Simulation summary

With DFT (LDA), we obtain for monoclinic AlIn3Ga4P6Sb2 (Pm, #6) (remark: doubtful: it includes the strain energy of another functional's geometry) a formation energy of -0.23 eV/atom. Calculations on orthorhombic intermetallic VRe (Imma, #74) (in the unit cell of VCr) with DFT-r2SCAN yield a transverse speed of sound in a polycrystal of 3.639 km/s and an elastic Debye temperature of 526.5 K. Calculations on monoclinic SnGe3O8 (C2/m, #12) ([100] axis strained uniaxially by +2%) with rigid-ion Morse (force field) yield an energy relative to the unstrained cell of 3.541 meV/atom and a uniaxial stress, positive in tension of 5.691 GPa. With DFT-PBEsol, we obtain for tetragonal LiCuHgSiS4 (I-4, #82) (remark: doubtful: two programs disagree under PBEsol) a hole mass (harmonic mean over directions) of 0.742 m_e. Calculations on tetragonal selenium(IV) oxide (P4_2/mnm, #136) with r²SCAN+D3(BJ) yield a volume of 11.7 Å³/atom. As measured, SeO2 (P42/mbc) has a volume of 14.75 Å³/atom (286 K, diffraction). Calculations on trigonal TiWS3Se (P3m1, #156) with HSE06+D3(BJ) yield a formation energy of -1.12 eV/atom. Calculations on rhombohedral silver copper selenide (Ag3CuSe2) (R32, #155) ((11-20) plane strained biaxially by -1%) with DFT-HSE06 yield a theoretical band gap of 0.48 eV. Calculations on Nb4GaC2 (R-3m) with DFT-HSE06 yield a formation energy of -0.63 eV/atom. Calculations on Pt3S2Se2Te2 (P3m1) (-1.5% uniaxial strain along [11-20]) with LAK yield a density of states within about 0.2 eV of the Fermi level of 0.151 states/eV per atom. Calculations on orthorhombic C2F3N (Cmc2_1, #36) (under 3 GPa pressure) with r²SCAN+D3(BJ) yield a volume of 11.8 Å³/atom. With SCAN, we obtain for rhombohedral KB2SbO6 (R-3, #148) a mean electron effective mass of 0.78 m_e. Calculations on rhombohedral Ge3Si3N8 (R3, #146) ((0001) plane strained biaxially by +1.5%) with DFT-PBEsol yield a static dielectric constant of 10.6. Calculations on TiNb5C3 (R3) with DFT-PBEsol yield a density of states within about 0.2 eV of the Fermi level of 0.632 states/eV per atom. Calculations on A15 V3Ir with DFT-PBEsol yield a density of states within about 0.2 eV of the Fermi level of 0.660 states/eV per atom. Calculations on Ba3NiO4 (R-3c) (+0.5% biaxial strain in the (0001) plane) with HLE16 yield a net magnetic moment of 0.25 μB/atom. Calculations on triclinic C12H10Cl2ZnN2O4 (P-1, #2) with vdW-DF3-opt2 yield a theoretical band gap of 2.13 eV. Calculations on trigonal HfZrSe2Te2 (P-3m1, #164) ((0001) plane strained biaxially by -1%) with r²SCAN+D3(BJ) yield a density of states within about 0.4 eV of the Fermi level of 0.188 states/eV per atom, an energy relative to the unstrained cell of 1.983 meV/atom and a mean in-plane stress, positive in tension of -1.047 GPa. With TASK, we obtain for Al2GeS (I-42d) (at 2 GPa) a mean electron effective mass of 0.31 m_e. With r²SCAN+D3(BJ), we obtain for Hf2TaSe6 (R-3) (-1.6% biaxial strain in the (0001) plane) a density of states within about 0.2 eV of the Fermi level of 0.364 states/eV per atom, an energy relative to the unstrained cell of 6.319 meV/atom and a mean in-plane stress, positive in tension of -2.678 GPa. With DFT-r2SCAN, we obtain for monoclinic ZnCd4Se2Te3 (Cm, #8) (in the unit cell of ZnHg4Se2Te3) a hole mass (harmonic mean over directions) of 0.455 m_e. With HSE06+D3, we obtain for monoclinic TeAsCl (C2/m, #12) a mean electron effective mass of 0.29 m_e. Calculations on monoclinic manganese monoxide (Cm, #8) (under 6 GPa pressure) with BLYP yield a net magnetic moment of 0.00 μB/atom. With DFT-PBEsol, we obtain for monoclinic Cu2Pb2PBi3 (C2, #5) a formation energy of 0.21 eV/atom. With HSE06+D3, we obtain for triclinic Li4H16Sb3PC4O12 (P1, #1) (in the unit cell of Li4H16As3PC4O12) a theoretical band gap of 5.25 eV.